Task: estimate the DFT (r2SCAN) result for SnSb₃ [R-3m].
Answer: length of lattice vector a 8.594 Å, c-axis length 11.63 Å, ρ_calc 6.483 g/cc, mean distance to the closest neighbouring atom 2.889 Å and closest atom–atom distance 2.859 Å

Task: estimate the hybrid DFT (HSE06) result for the (001) surface of Mg8Rh2Au [C2/m] (12.4 Å film) (remark: doubtful: it includes the strain energy of another functional's geometry).
Answer: surface energy σ 1.1 J m-2

Task: estimate the AM05 result for Ta₂MnRu₃ [P4/mmm].
Answer: total magnetic moment per atom 0.7 μB/atom

Task: estimate the DFT (r2SCAN) result for a (110)-oriented surface of AgCu₇ [P4/mmm] (3.7 Å thick layer).
Answer: E_vac − EF 4.6 eV

Task: estimate the MACE-MPA-0 (machine-learned potential) result for CdZn3Se2Te2 [Cm] (remark: without LO-TO splitting).
Answer: highest-frequency Γ mode without LO–TO splitting 188 1/cm

Q: What does DFT (LDA) give for a (10-11)-oriented surface of alpha-titanium (11.0 Å thick layer)?
A: The electronic DOS in a window of about ±0.2 eV centered on the Fermi energy is 1.745 states/eV per atom.

Q: What does hybrid DFT (HSE06) give for a neutral Hg-on-I antisite in Cu2HgI4 [P-42m] (28-atom cell) (remark: doubtful)?
A: The calculated max. energy gap near EF is 1.040 eV.
In the lab, Cu2HgI4 (I-42m) shows a band gap of 1.96 eV (film, optical measurement).

Q: What does DFT-PBEsol give for Cs₄CdFeF₈ [Cmmm]?
A: The bulk modulus B0 is 34 GPa.